DFT results

1. intermetallic Fe2Ni2Ir [P42/mnm, no. 136]: DFT-r2SCAN mean atomic volume 12.0 Å³ per atom
2. CaFO3V [P21/m, no. 11]: DFT-r2SCAN mean atomic volume 14.1 Å³ per atom
3. silver copper sulfide (AgCuS) [Cmcm, no. 63]: r²SCAN+rVV10 mean atomic volume 17.8 Å³ per atom; vs experiment: volume 18.00 Å³/atom (diffraction)
4. magnesium chromium arsenide Mg5CrAs4 [Pmmn, no. 59]: r²SCAN+rVV10 mean atomic volume 23.0 Å³ per atom
5. FeGeSi [P4/nmm, no. 129]: DFT-r2SCAN mean atomic volume 13.4 Å³ per atom
6. mercury nickel oxide HgNi8O9 [R-3m, no. 166]: r²SCAN+U mean atomic volume 9.9 Å³ per atom
7. intermetallic V2FeIr [Pccm, no. 49]: DFT-r2SCAN mean atomic volume 13.2 Å³ per atom
8. magnesium scandium tungsten telluride MgSc2WTe6 [P-1, no. 2]: r²SCAN+rVV10 mean atomic volume 28.9 Å³ per atom
9. CuHgPCl [C2/m]: r²SCAN+rVV10 mean atomic volume 22.4 Å³ per atom
10. AgGa4P3Se2 [C2]: r²SCAN+rVV10 mean atomic volume 21.7 Å³ per atom
11. Si4CN4 [P21]: DFT-r2SCAN mean atomic volume 10.6 Å³ per atom
12. HfNb2O5 [P-1]: DFT-r2SCAN mean atomic volume 14.0 Å³ per atom
13. calcium metaborate (CaB2O4) [P21/c, no. 14]: DFT-r2SCAN mean atomic volume 9.0 Å³ per atom; vs experiment: CaB2O4 (Pccn): volume 10.35 Å³/atom (diffraction)
14. yttria (Y2O3) [Fddd, no. 70]: DFT-r2SCAN mean atomic volume 16.2 Å³ per atom; vs experiment: Y2O3 (Ia-3): volume 14.87 Å³/atom (diffraction)
15. α-zirconium [P63/mmc, no. 194]: DFT-r2SCAN mean atomic volume 23.5 Å³ per atom; vs experiment: volume 23.28 Å³/atom (diffraction)
16. calcium silver telluride CaAgTe2 [P21, no. 4]: DFT-r2SCAN mean atomic volume 31.0 Å³ per atom
17. barium molybdenum arsenide Ba3Mo2As4 [P-43m, no. 215]: DFT-r2SCAN mean atomic volume 30.9 Å³ per atom
18. LiMnO2 [I41/a]: r²SCANh mean atomic volume 9.1 Å³ per atom; vs experiment: LiMnO2 (Pmmn): volume 9.23 Å³/atom (diffraction)
19. Zn3O2 [P-4m2]: DFT-r2SCAN mean atomic volume 12.3 Å³ per atom
20. NdCu2O4 [C2/c]: r²SCANh mean atomic volume 11.5 Å³ per atom
21. intermetallic NbPdZn2 [P4/mmm, no. 123]: DFT-r2SCAN mean atomic volume 14.9 Å³ per atom
22. Ba2SrFeN3 [P-3]: DFT-r2SCAN mean atomic volume 21.4 Å³ per atom
23. intermetallic Mg4Cd2Pb3 [Immm, no. 71]: DFT-r2SCAN mean atomic volume 27.3 Å³ per atom
24. SrCu2O2 [I41/amd]: DFT-r2SCAN mean atomic volume 14.6 Å³ per atom